HSE06 run on AgGa2AsTe2 (space group I-4m2) finished: computed bandgap = 0.65 eV
DD-r2SCANH run on K2PtS2 (potassium platinum sulfide) (space group Cmc21), external pressure of 2 GPa finished: computed bandgap = 3.00 eV
HSE06 run on SrSc2HfO6 (strontium scandium hafnium oxide) (space group R-3) finished: computed bandgap = 6.19 eV
rev-vdW-DF2 run on TiNbRu4Rh2Al4 (space group C2/m) finished: computed bandgap = 0.00 eV
LDA run on SrMgSi (strontium magnesium silicide) (space group P42/mmc) finished: computed bandgap = 0.00 eV
HSE06 run on Ca-Mg-Ga compound CaMgGa3 (space group I-4m2), at the lattice parameters of CaZnGa3 finished: computed bandgap = 0.00 eV
PBEsol0 run on HgB2C8N8 (space group P-3m1), -3% biaxial strain in the (0001) plane finished: computed bandgap = 7.02 eV
GW (G0W0@HSE06) run on InSeH (space group P1) finished: computed bandgap = 2.66 eV
HISS run on ordered K3AgI0.5Br1.5 (space group C2) finished: computed bandgap = 2.36 eV
r2SCAN0+SOC run on SbInF6 (space group R-3) finished: computed bandgap = 5.52 eV
mTASK run on SiO2 (space group P21/c), +1.5% biaxial strain in the (100) plane, other dimensions held finished: computed bandgap = 9.36 eV [lab value: unstrained SiO2 (phase not stated): band gap = 9.0 eV (300 K)]
GLLB-SC run on chalcopyrite AgInTe2, external pressure of 1.5 GPa finished: computed bandgap = 0.75 eV [lab value: AgInTe2 (chalcopyrite, I-42d) at ambient pressure: band gap = 0.96 eV]
DSH+SOC run on CaIn2O4 (calcium indium oxide) (space group Fd-3m) finished: computed bandgap = 4.90 eV [lab value: CaIn2O4 (orthorhombic, Pnma): band gap = 3.88 eV (powder, diffuse reflectance)]
MS-B86bl run on TiSi2C3 (space group Pmm2) finished: computed bandgap = 1.36 eV
optPBE-vdW run on ordered In0.5Ga0.5As0.5Sb0.5 (space group P4mm) finished: computed bandgap = 0.00 eV
SCAN+rVV10 run on B3N2P (space group Imm2), -0.5% biaxial strain in the (100) plane finished: computed bandgap = 1.05 eV
BLYP+D3 run on ordered In0.2Al0.8N (space group Imm2), (001) plane strained biaxially by -1% finished: computed bandgap = 2.49 eV [lab value: In0.2Al0.8N (alloy, P63mc): band gap = 4.24 eV (film, along c, 300 K, spectroscopic ellipsometry)]
HSE06 run on AlGaPBi (space group Cc) finished: computed bandgap = 1.15 eV
PBEsol run on LuTaS4 (space group C2/c), +1% uniaxial strain along [001] finished: computed bandgap = 0.29 eV
HSE06 run on Ti3TaSn2 (space group P-3m1) finished: computed bandgap = 0.00 eV
HSE06 run on MgLi2SiSe4 (space group Pmn21) finished: computed bandgap = 3.49 eV
HSE06 run on Hg4STe3 (space group C2/m) finished: computed bandgap = 0.00 eV
HSE06 run on Zn2SnTe2Se2 (space group P2), external pressure of 6 GPa (remark: doubtful: the k-points may have missed a band edge, or a crossing of bands) finished: computed bandgap = 0.48 eV
HSE06 run on Mg2Zn3S3Te2 (space group R3m), +1% uniaxial strain along [1-100] finished: computed bandgap = 1.53 eV
r2SCAN run on γ-Si3N4, +5.4% shear, axes [001] and [110] finished: computed bandgap = 3.29 eV [lab value: unstrained Si3N4 (γ, spinel, Fd-3m): band gap = 5.05 eV]
HISS+SOC run on BaInSb (barium indium antimonide) (space group Cmc21) finished: computed bandgap = 0.32 eV
HISS run on Mg2ZnSi (magnesium zinc silicide) (space group Amm2) finished: computed bandgap = 0.00 eV
HSE06 run on ordered Hg0.2Zn0.8S (space group I-4), (001) plane strained biaxially by +0.8% finished: computed bandgap = 2.52 eV
HSE06 run on SnGe4Si (space group Imm2), external pressure of 4.5 GPa finished: computed bandgap = 0.68 eV
HSE06 run on Ru-Cu-Ga compound RuCuGa2 (space group P4/mmm), at the lattice parameters of RuIrGa2 finished: computed bandgap = 0.00 eV
LDA run on As2OSeS (space group P1), -2.4% biaxial strain in the (010) plane finished: computed bandgap = 0.58 eV
PBE0 run on B5N3PAs (space group Imm2), external pressure of 6 GPa finished: computed bandgap = 1.98 eV